Calculated properties

Formula; Symmetry; System; experiment; Functional; Remark; Result
cubic CrPt12; No. 204; -; -; DFT-HSE06; not the ground state; calculated electronic band gap 0.00 eV
half-Heusler TiPtGe; -; shear strain of +3.6% between the [001] and [110] directions; -; DFT-r2SCAN; -; calculated minimum vertical band gap 1.889 eV
Sc4Hf2TlIn; P4/mmm; +1.5% biaxial strain in the (001) plane, other dimensions held; -; HSE12s; -; calculated electronic band gap 0.00 eV
SiO2; I41/amd; started as I41/amd; SiO2 (P3121): volume 12.62 Å³/atom (diffraction); SCAN+rVV10; -; mean atomic volume 19.8 Å³ per atom
monoclinic C6H4ClNO; No. 4; -; -; HSE06+D3(BJ); doubtful: the cell isn't fully relaxed; calculated electronic band gap 2.52 eV
trigonal Nb10Ga7; No. 162; -; -; PET-MAD-S 1.6 (machine-learned potential); -; mean atomic volume 16.9 Å³ per atom
tetragonal CaAg6Pb2; No. 123; -; -; MACE-MPA-0 (machine-learned potential); without LO-TO splitting; highest-frequency Γ mode without LO–TO splitting 138 cm⁻¹
monoclinic C10H10Br6IN2P; No. 12; -; -; r2SCAN+D3(BJ); -; "ρ 2.753 g cm⁻³; average nearest-neighbor distance 1.438 angstrom; lattice parameter a 13.80 angstrom; unit-cell parameter b 7.055 angstrom; lattice parameter c 9.928 angstrom; conventional unit cell angle β 96.67 deg"
cubic Zr4Au4AlGa3; No. 215; under uniaxial strain of +2% in the [001] direction; -; PET-OMat-S (machine-learned potential); -; "strain energy 2.589 meV atom⁻¹; uniaxial tensile stress (negative in compression) 1.971 GPa"
hexagonal Hf4C2AsSe; No. 187; -; -; SevenNet-0 (machine-learned potential); without LO-TO splitting; highest-frequency Γ mode without LO–TO splitting 431 cm⁻¹
orthorhombic Ga3AlNAs3; No. 25; -; -; DFT-r2SCAN; -; formation energy from the elements -0.42 eV atom⁻¹
MgZn5Se2Te4; P3m1; -; -; GLLB-SC; -; calculated minimum vertical band gap 1.388 eV
monoclinic Co2Ti3O8; No. 12; -; -; DFT-r2SCAN; -; mean atomic volume 10.8 Å³ per atom
tetragonal Nb4C5; No. 87; -; -; MACE-MPA-0 (machine-learned potential); -; formation energy from the elements -0.07 eV atom⁻¹
tetragonal Nb2CoCu; No. 139; under uniaxial strain of +3% in the [110] direction, other dimensions fixed; -; DFT-r2SCAN; -; "DOS within ~0.2 eV of E_F 0.910 states/eV per atom; strain energy 12.88 meV atom⁻¹; uniaxial tensile stress (negative in compression) 8.959 GPa"
tetragonal Pb4CdTe5; No. 139; -; -; revTPSS; -; "strong-absorption edge at α = 10 × 10⁴ cm⁻¹ 1.267 eV; reflectance at 589 nm 64.11 %; RI at 589 nm 5.206; absorption index k at 589 nm 4.418; RI at 193 nm 1.353; absorption index k at 193 nm 1.898"
orthorhombic SnPtO4; No. 65; under biaxial strain of +1.5% in the (100) plane, other dimensions fixed; -; rev-vdW-DF2; -; "strain energy 8.250 meV atom⁻¹; average in-plane stress (σ_xx + σ_yy)/2 (tensile > 0) 7.686 GPa"
orthorhombic scandium sesquiselenide; No. 70; ε_biax = -2% in the (001) plane; -; PET-OMAD-S (machine-learned potential); -; mean atomic volume 22.5 Å³ per atom
tetragonal TiNb2Ge2; No. 127; -; -; MS-B86bl; doubtful: it includes the strain energy of another functional's geometry; formation energy from the elements -0.63 eV atom⁻¹
powellite (calcium molybdenum oxide); -; shear strain of +2.25% between the [110] and [001] directions; -; DFT-r2SCAN; -; "harmonic mean of the directional hole effective masses 2.159 m0; strain energy 0.778 meV atom⁻¹; τ_shear 0.845 GPa"
rhombohedral LiLa2NbO6; No. 146; -; -; DFT-PBEsol; without LO-TO splitting; highest-frequency Γ mode without LO–TO splitting 729 cm⁻¹
orthorhombic Ba3Al2Ge2; No. 71; -; -; DFT-PBEsol; -; "DOS within ~0.2 eV of E_F 0.526 states/eV per atom; G_H 21.16 GPa; Hill-averaged Young's modulus 52.95 GPa; VRH Poisson's ratio 0.251; polycrystalline longitudinal sound velocity 3.675 km/s; v_t (polycrystal) 2.118 km/s"
hexagonal niobium(IV) selenide; No. 194; under uniaxial strain of +3% in the [1-100] direction; -; MVS; -; DOS within ~0.4 eV of E_F 0.611 states/eV per atom
monoclinic AgAlSe2O8; No. 12; P = 4 GPa; -; DFT-HSE06; -; effective mass of electrons 0.45 m0
monoclinic TiSn3S6Se2; No. 5; P = 1.5 GPa; -; DFT-r2SCAN; -; calculated minimum vertical band gap 0.449 eV
tetragonal AgAlGeO4; No. 82; ε_biax = +2.4% in the (001) plane; -; DFT-HSE06; -; calculated electronic band gap 2.45 eV
Hg5ZnSe5Te; Pmm2; -; -; DFT-r2SCAN; -; mean atomic volume 29.4 Å³ per atom
cubic Ag4SbBi; No. 216; -; -; WC; -; formation energy from the elements 0.08 eV atom⁻¹
trigonal WMo3S2Se6; No. 156; -; -; PBEsol+DMFT; -; "largest screened d-shell local moment in the paramagnetic phase 0.069 μ_B; largest unscreened (instantaneous) d-shell local moment 1.753 μ_B"
MoPt12; Im-3; -; -; PET-OMat-S (machine-learned potential); -; B_0 223 GPa
trigonal RuNi2Al3; No. 164; ε_biax = +1.5% in the (11-20) plane; -; DFT-r2SCAN; -; mean atomic volume 12.5 Å³ per atom
monoclinic InAl2Ga2Sb5; No. 9; -; -; DFT-HSE06; -; configurational energy (Imm2 ordering taken as zero) -0.901 meV atom⁻¹